Calculated properties

Crystal, Space group, System, experiment, Functional, Remark, Result
NiTiSi, "P6_3mc, no. 186", -, NiTiSi (Pnma): volume = 13.19 Å³/atom (diffraction), LDA, -, atomic volume 12.7 Å³/atom
AuBa2, "Fm-3m, no. 225", -, -, PBEsol, -, electronic density of states near the Fermi level (within about 0.2 eV) 1.172 states/eV per atom; average band velocity magnitude at EF 3.983 10⁵ m/s; Voigt–Reuss–Hill shear modulus 6.86 GPa; Young's modulus E in the Hill approximation 18.78 GPa; stiffness matrix element C11 49.36 GPa; stiffness matrix element C12 11.14 GPa
AlB3P2As2, P3m1, -, -, SevenNet-l3i5 (machine-learned potential), doubtful: it relaxed to a cell whose proportions differ from the given one's by over 8%; without LO-TO splitting, top zone-centre optical mode 753 cm-1
Al2SrS4, "Cccm, no. 66", -, -, HSE12, -, calculated minimum direct energy gap 5.360 eV
Pt3Ir6ZrHf2, "C2/m, no. 12", "+1.5% biaxial strain in the (001) plane, other dimensions held", -, r²SCAN, -, average nearest-neighbour interatomic distance 2.803 Å; minimum distance from Zr to its nearest neighbors 2.814 Å; longest Zr–neighbour distance in the first coordination sphere 2.862 Å
Ni2CoGe3, "P4/mmm, no. 123", -, -, LDA, doubtful: it includes the strain energy of another functional's geometry, heat of formation -0.12 eV/atom
PtSeO4, "I-4, no. 82", on the lattice of PtSO4, -, r²SCAN, doubtful: two programs disagree under PBEsol, average distance from the Se site to its 4 nearest neighbors 1.674 Å
Zn2SiGeSe6, "R3, no. 146", -, -, HSE06+D3(BJ), -, heat of formation -0.41 eV/atom
In4PAsSb2, "P-42m, no. 111", -, -, r²SCAN, -, heat of formation -0.27 eV/atom
MgHg2ZnTe4, P3m1, +3.38% shear strain between [11-20] and [0001], -, HSE06, -, calculated minimum direct energy gap 0.851 eV; strain energy Es 1.609 meV/atom; tangential stress 0.455 GPa
Ba2CuAl2, R-3m, -, -, r²SCAN, -, heat of formation -0.22 eV/atom
PbFeMn2, "P4/mmm, no. 123", -, -, PBEsol, without LO-TO splitting, top zone-centre optical mode 258 cm-1